Simulation summary

Within DFT-PBEsol, Ti6NiAs2 in P-62m is found to have an average volume per atom of 15 A^3/atom.
trigonal Bi$_{2}$Pb$_{2}$NaRb in P3m1 was studied in PET-OMat-S (machine-learned potential), where its average volume per atom equals 40 A^3/atom.
rhombohedral PbZnO$_{3}$ in R32 (R32 ordered phase, 71% dissimilar pairs) was studied in DFT (r2SCAN), where its average volume per atom equals 12 A^3/atom.
Within mBEEF, tetragonal ZnMgBa$_{2}$As$_{4}$ in I$\bar{4}$m2 is found to have an average volume per atom of 26 A^3/atom.
Within PET-OMat-S (machine-learned potential), AgCu4Dy in F-43m, No. 216 is found to have an average volume per atom of 15 A^3/atom.
Within PET-OMAD-S (machine-learned potential), tetragonal ZnCu$_{2}$GeTe$_{4}$ in I$\bar{4}$2m is found to have an average volume per atom of 27 A^3/atom.
tetragonal Ca$_{2}$Sr$_{2}$As$_{2}$Se in I4/mmm (at 1 GPa) was studied in DFT-PBEsol, where its average volume per atom equals 31 A^3/atom.
When FeNi (P4/mmm) is measured, the volume is 11.49 Å³/atom (diffraction). cubic FeNi in Pm$\bar{3}$m was studied in DFT (r2SCAN), where its average volume per atom equals 11 A^3/atom.